## Cu2MoO4 (C2/c, monoclinic)
hybrid DFT (HSE06) results
computed E_gap: 2.4 eV

## SbSiTe3 (R-3, rhombohedral)
hybrid DFT (HSE06) results
computed E_gap: 0.8 eV
lab value: band gap = 0.6 eV (powder, optical absorption edge)

## BaZr(AsO4)2 (C2/m)
DD-r2SCANH with spin-orbit coupling results
computed E_gap: 7.8 eV

## Ag2GaInTe4 (I-4, tetragonal)
hybrid DFT (HSE06) results
computed E_gap: 1.1 eV
lab value: AgGa0.5In0.5Te2 (alloy, I-42d): band gap = 1.12 eV (film, 295 K, optical absorption edge)

## Br2ClNbO (C2, monoclinic)
evGW0 results
computed E_gap: 4.4 eV

## Ag3Zn (Cmce)
DFT (r2SCAN) results
computed E_gap: 0.0 eV

## ordered Hf0.75Zr2.25O (R32, rhombohedral)
DFT (r2SCAN) results
computed E_gap: 0.0 eV

## O32SnSr16V7 (C2/m, monoclinic)
HSEsol results
computed E_gap: 2.6 eV

## CdCu2O4 (I41/a, tetragonal)
hybrid DFT (HSE06) results
computed E_gap: 1.8 eV

## double perovskite Ba2CdO6Te
hybrid DFT (HSE06) results
computed E_gap: 3.0 eV
lab value: Ba2CdO6Te (I4/m): band gap = 3.3 eV (powder, diffuse reflectance)

## AsInSe (Pnma, orthorhombic)
hybrid DFT (HSE06) results
computed E_gap: 1.3 eV

## Be2Sn2As3P (C2)
G0W0 with spin-orbit coupling results
computed E_gap: 1.4 eV

## LiScSeTe (P3m1, trigonal)
hybrid DFT (HSE06) results
computed E_gap: 1.8 eV

## ordered Sn0.125Ge0.875Te (R3m, rhombohedral)
HSE06 with spin-orbit coupling results
computed E_gap: 0.5 eV

## ZrSn(BO3)2 (R-3)
hybrid DFT (HSE06) results
computed E_gap: 4.6 eV

## AgZnGaSe3 (I-42d)
hybrid DFT (HSE06) results
computed E_gap: 1.5 eV

## Lu2Pt (Pnma, orthorhombic)
DFT (r2SCAN) results
computed E_gap: 0.0 eV

## AlRh2Sc (Fm-3m, cubic)
DFT (r2SCAN) results
computed E_gap: 0.0 eV

## BaCu7Ga6 (Ibam, orthorhombic)
DFT (r2SCAN) results
computed E_gap: 0.0 eV

## CdIn2P4Sn (I-42m, tetragonal)
HSE06+D3 results
computed E_gap: 1.5 eV

## As4SiSnZn2 (I-4, tetragonal)
evGW0 results
computed E_gap: 1.5 eV

## TiReB (Cmcm)
DFT (r2SCAN) results
computed E_gap: 0.0 eV

## AgCa11O16Sr4 (I4/mmm, tetragonal)
DFT (r2SCAN) results
computed E_gap: 0.2 eV

## Cu2S2Se2SnZn (C2, monoclinic)
hybrid DFT (HSE06) results
computed E_gap: 0.9 eV

## In4Se3S2 (C2/m)
hybrid DFT (HSE06) results
computed E_gap: 1.9 eV

## GaTc2Ti3 (P4/mmm, tetragonal)
DFT (r2SCAN) results
computed E_gap: 0.0 eV

## Mg8Mn3O11 (R-3m, rhombohedral)
hybrid DFT (HSE06) results
computed E_gap: 4.1 eV

## Ag2Se3Si (Cmc21, orthorhombic)
hybrid DFT (HSE06) results
computed E_gap: 1.5 eV

## Zn2SnO4 (I-42d)
hybrid DFT (HSE06) results
computed E_gap: 2.7 eV

## Ca2CuO3 (Immm, orthorhombic)
DFT (r2SCAN) results
computed E_gap: 1.1 eV
lab value: band gap = 1.7 eV (electron spectroscopy)

## Cu5Pt4 (I4/mmm, tetragonal)
DFT (r2SCAN) results
computed E_gap: 0.0 eV

## AgCu7In8S16 (I-4, tetragonal)
r2SCANh results
computed E_gap: 1.1 eV